Computed values

Q: What does HSE give for tetragonal Sr₃ZnN₂O (No. 123) (in the Ba₃ZnN₂O lattice)?
A: The calculated VBM–CBM gap is 1.29 eV.

Task: estimate the revTPSS result for cubic YAg₄Al (No. 216) (in the YAg₄In lattice).
Answer: calculated VBM–CBM gap 0.00 eV

Task: estimate the r²SCAN result for rhombohedral Rb₄HgP₂ (No. 166).
Answer: calculated VBM–CBM gap 1.06 eV

Q: What does RS-DDH give for Cd2GeSe4 (I-4)?
A: The calculated VBM–CBM gap is 1.96 eV.

Q: What does HSE give for orthorhombic Rb₂PtS₂ (No. 71)?
A: The calculated VBM–CBM gap is 2.39 eV.

Task: estimate the r2SCAN-L result for rhombohedral SrNiCuZn (No. 160).
Answer: calculated VBM–CBM gap 0.00 eV

Q: What does HSE give for SrMgZn2 (R3m)?
A: The calculated VBM–CBM gap is 0.00 eV.

Q: What does PBEsol+DMFT give for tetragonal CoRuPd₂Si₂ (No. 115)?
A: The calculated VBM–CBM gap is 0.00 eV.

Q: What does mBEEF give for rhombohedral Al₅P₃Sb₂ (No. 160)?
A: The calculated VBM–CBM gap is 0.71 eV.

Q: What does HSE give for trigonal NbMoSeTe₃ (No. 156) ((0001) biaxial strain, ε_∥ = +3%, ε_⊥ = 0)?
A: The calculated VBM–CBM gap is 0.00 eV.

Task: estimate the HSE12s result for AgGaSe2O8 (C2/m).
Answer: calculated VBM–CBM gap 4.05 eV

Q: What does HSE give for Cd2HgSSe2 (Cmc21)?
A: The calculated VBM–CBM gap is 1.18 eV.

Task: estimate the GW (G₀W₀@HSE06) result for trigonal LaPbSbO₆ (No. 149) (P = 20 GPa).
Answer: calculated VBM–CBM gap 4.88 eV

Task: estimate the HSE06+D3(BJ) result for BiSI (C2/m).
Answer: calculated VBM–CBM gap 2.12 eV
Experiment gives BiSI (Pnma) an optical gap of 1.58 eV (light polarised E perpendicular to c).

Task: estimate the mBEEF result for rhombohedral NaAsS₂ (No. 166) (in the NaAsSe₂ lattice).
Answer: calculated VBM–CBM gap 1.27 eV
Experiment gives unstrained NaAsS2 (P21/c) a band gap of 2.23 eV.

Task: estimate the GGA-PBEsol result for tetragonal Sn₂PbSi (No. 122) (under uniaxial strain of +2% in the [110] direction, other dimensions fixed).
Answer: calculated VBM–CBM gap 0.00 eV

Task: estimate the HSE result for RbKMgH4 (I4mm) (at 20 GPa).
Answer: calculated VBM–CBM gap 4.90 eV

Q: What does AM05 give for rhombohedral MgZnSe₂ (No. 166)?
A: The calculated VBM–CBM gap is 0.29 eV.

Q: What does LDA give for hexagonal SiGe (No. 187) (under biaxial strain of -0.5% in the (0001) plane)?
A: The calculated VBM–CBM gap is 0.20 eV.
In the lab, Si0.5Ge0.5 (alloy, amorphous) shows an optical gap of 1.45 eV (film, hydrogenated a-Si,Ge:H, about 50 at.% Ge, glow discharge, Tauc plot).

Task: estimate the B3LYP result for hexagonal Ca₃SeC₃ (No. 187) (-1.5% uniaxial strain parallel to [0001]).
Answer: calculated VBM–CBM gap 2.46 eV

Q: What does HISS give for ZnSn2 (C2/m)?
A: The calculated VBM–CBM gap is 0.00 eV.

Q: What does TM give for tetragonal Zr₃AgZn₂ (No. 123) (under biaxial strain of +1.6% in the (001) plane)?
A: The calculated VBM–CBM gap is 0.00 eV.

Task: estimate the optB86b-vdW result for orthorhombic GaAl₃N₄ (No. 31).
Answer: calculated VBM–CBM gap 3.66 eV
In experiments on Al0.75Ga0.25N (alloy, wurtzite, P63mc), the band gap is 5.25 eV (film, 300 K, deep-UV photoluminescence).

Task: estimate the LDA result for Mg3HgTe4 (P-43m).
Answer: calculated VBM–CBM gap 1.23 eV